Calculations on monoclinic ordered SnS1.5Se0.5 (space group P2_1/m, monoclinic) with PBE+D3(BJ) (remark: doubtful) yield a one-third of the trace of the high-frequency dielectric tensor of 9.158 and a n_avg (long-wavelength limit, mean over directions) of 3.026.

Calculations on monoclinic Ti2SiO6 (space group C2, monoclinic) with DFT-PBEsol yield a one-third of the trace of the high-frequency dielectric tensor of 3.211 and a n_avg (long-wavelength limit, mean over directions) of 1.792.

Calculations on trigonal AlGa2P2As (space group P3m1, trigonal) with DFT-PBE (remark: doubtful) yield a one-third of the trace of the high-frequency dielectric tensor of 10.70.

With DFT-PBE, we obtain for tetragonal ordered Sr0.5Ca0.5TiO3 (space group I-42m, tetragonal) a one-third of the trace of the high-frequency dielectric tensor of 6.228, a n_avg (long-wavelength limit, mean over directions) of 2.496 and a signed birefringence (n_ε − n_ω) of 0.012.

With PBE+D3(BJ), we obtain for hexagonal MoSeTe (space group P6_3mc, hexagonal) (remark: doubtful) a one-third of the trace of the high-frequency dielectric tensor of 16.55 and a n_avg (long-wavelength limit, mean over directions) of 4.069.

Calculations on rock-salt MgO with DFT (LDA) yield a one-third of the trace of the high-frequency dielectric tensor of 3.225, a n_avg (long-wavelength limit, mean over directions) of 1.796 and a signed birefringence (n_ε − n_ω) of 0.000. Experiment gives it an electronic permittivity of 3 (NaCl type) and a refractive index of 1.732 (powder, at 589 nm, grain immersion).

Calculations on tetragonal ordered CsBr0.5Cl0.5 (space group P4/mmm, tetragonal) with DFT-PBEsol yield a one-third of the trace of the high-frequency dielectric tensor of 3.080, a n_avg (long-wavelength limit, mean over directions) of 1.755 and a signed birefringence (n_ε − n_ω) of 0.003.

With DFT-PBE, we obtain for Al2MgO4 spinel a one-third of the trace of the high-frequency dielectric tensor of 3.069, a n_avg (long-wavelength limit, mean over directions) of 1.752 and a signed birefringence (n_ε − n_ω) of 0.000. In the lab, it shows an electronic permittivity of 2.95 (square of refractive index, labelled sodium D line) and a refractive index of 1.72 (spinel, visible light).

Calculations on orthorhombic InAl2YN4 (space group Pmmm, orthorhombic) with DFT-PBEsol (remark: doubtful) yield a one-third of the trace of the high-frequency dielectric tensor of 7.802.

Calculations on trigonal Al3In3SbP2As3 (space group P31m, trigonal) with DFT-PBEsol (remark: doubtful) yield a one-third of the trace of the high-frequency dielectric tensor of 11.40 and a n_avg (long-wavelength limit, mean over directions) of 3.376.

Calculations on orthorhombic ordered AlSb0.5As0.5 (space group Pmn2_1, orthorhombic) with DFT-PBEsol (remark: doubtful) yield a one-third of the trace of the high-frequency dielectric tensor of 11.09.

With DFT-PBE, we obtain for rhombohedral ZnSiO3 (space group R32, rhombohedral) a one-third of the trace of the high-frequency dielectric tensor of 3.921, a n_avg (long-wavelength limit, mean over directions) of 1.980 and a signed birefringence (n_ε − n_ω) of -0.053. Experiment gives ZnSiO3 (amorphous) a refractive index of 1.65 (at 589 nm).

Calculations on tetragonal ordered CsCaBr0.5Cl2.5 (space group I4/mmm, tetragonal) with DFT-PBE yield a one-third of the trace of the high-frequency dielectric tensor of 2.750, a n_avg (long-wavelength limit, mean over directions) of 1.658 and a signed birefringence (n_ε − n_ω) of 0.007.

Calculations on trigonal ordered MgSn0.25Si0.75N2 (space group P3m1, trigonal) with DFT-PBEsol (remark: doubtful) yield a one-third of the trace of the high-frequency dielectric tensor of 5.341 and a n_avg (long-wavelength limit, mean over directions) of 2.311.

With DFT-PBEsol, we obtain for cubic Rb2MgCaF6 (space group Fm-3m, cubic) a one-third of the trace of the high-frequency dielectric tensor of 2.181, a n_avg (long-wavelength limit, mean over directions) of 1.477 and a signed birefringence (n_ε − n_ω) of 0.000.

With DFT-PBEsol, we obtain for CdMgZn2Te4 (space group Pm) (remark: doubtful) a one-third of the trace of the high-frequency dielectric tensor of 7.935 and a n_avg (long-wavelength limit, mean over directions) of 2.817.

With DFT-PBE, we obtain for rhombohedral MgGeSn2O6 (space group R3, rhombohedral) a one-third of the trace of the high-frequency dielectric tensor of 5.165 and a n_avg (long-wavelength limit, mean over directions) of 2.273.

With r2SCAN+D4, we obtain for Cu3AgBr4 (space group P-43m) (remark: doubtful) a one-third of the trace of the high-frequency dielectric tensor of 4.989 and a n_avg (long-wavelength limit, mean over directions) of 2.234.

Calculations on Na4AgCl3Br2 (space group Immm) with DFT-PBEsol yield a one-third of the trace of the high-frequency dielectric tensor of 3.153 and a n_avg (long-wavelength limit, mean over directions) of 1.776.

Calculations on orthorhombic Na4SeSO8 (space group F222, orthorhombic) with DFT-r2SCAN yield a one-third of the trace of the high-frequency dielectric tensor of 2.288 and a n_avg (long-wavelength limit, mean over directions) of 1.513.

Calculations on tetragonal Cs4F2ICl (space group P4/m, tetragonal) with PBE+D4 yield a one-third of the trace of the high-frequency dielectric tensor of 2.759, a n_avg (long-wavelength limit, mean over directions) of 1.661 and a signed birefringence (n_ε − n_ω) of 0.054.

With DFT-PBE, we obtain for Al4Sb2AsP (space group P-42m) (remark: doubtful) a one-third of the trace of the high-frequency dielectric tensor of 10.93.

Calculations on hexagonal SrBaH3NO6 (space group P-6, hexagonal) with DFT-PBE yield a one-third of the trace of the high-frequency dielectric tensor of 2.824.

Calculations on LiH (space group Fm-3m) with PBE+D3(BJ) yield a one-third of the trace of the high-frequency dielectric tensor of 4.530. Experiment gives it an electronic permittivity of 3.6 (low temperature).

Calculations on hexagonal Ag3Ca3P2As (space group P-62m, hexagonal) with DFT-PBEsol (remark: doubtful) yield a one-third of the trace of the high-frequency dielectric tensor of 24.35 and a n_avg (long-wavelength limit, mean over directions) of 4.934.

With DFT-PBEsol, we obtain for trigonal Mg6TeSe5 (space group P31m, trigonal) a one-third of the trace of the high-frequency dielectric tensor of 4.920, a n_avg (long-wavelength limit, mean over directions) of 2.218 and a signed birefringence (n_ε − n_ω) of 0.035.

With DFT-PBE, we obtain for triclinic GaIn2Al3N6 (space group P1, triclinic) a one-third of the trace of the high-frequency dielectric tensor of 5.818 and a n_avg (long-wavelength limit, mean over directions) of 2.412.

Calculations on tetragonal InSc2YN4 (space group I-4m2, tetragonal) with DFT-PBEsol (remark: doubtful) yield a one-third of the trace of the high-frequency dielectric tensor of 10.67 and a n_avg (long-wavelength limit, mean over directions) of 3.267.

With DFT-r2SCAN, we obtain for orthorhombic Bi2Se2S (space group Pnma, orthorhombic) a one-third of the trace of the high-frequency dielectric tensor of 12.59 and a n_avg (long-wavelength limit, mean over directions) of 3.548.

With DFT-PBE, we obtain for monoclinic ordered In0.25Ga0.25Al0.5P0.75As0.25 (space group Cm, monoclinic) (remark: doubtful) a one-third of the trace of the high-frequency dielectric tensor of 10.02 and a n_avg (long-wavelength limit, mean over directions) of 3.166.

Calculations on α-quartz SiO2 (space group P3221) with DFT-PBEsol yield a one-third of the trace of the high-frequency dielectric tensor of 2.481, a n_avg (long-wavelength limit, mean over directions) of 1.575 and a signed birefringence (n_ε − n_ω) of 0.009. When it is measured, the electronic permittivity is 2.4 (α-quartz), the refractive index is 1.54 (quartz, at 633 nm) and the size of the birefringence is 0.009 (quartz, amethyst quartz).

Calculations on trigonal TiO2 (space group P3_221, trigonal) with DFT-PBE yield a one-third of the trace of the high-frequency dielectric tensor of 3.657, a n_avg (long-wavelength limit, mean over directions) of 1.912 and a signed birefringence (n_ε − n_ω) of 0.036. In the lab, TiO2 (anatase, I41/amd) shows a refractive index of 2.6 (at 589 nm, single listed index). In the lab, TiO2 (phase not stated) shows a size of the birefringence of 0.287 (single crystal). In the lab, TiO2 (rutile, P42/mnm) shows an electronic permittivity of 7.37 (weighted mean over directions).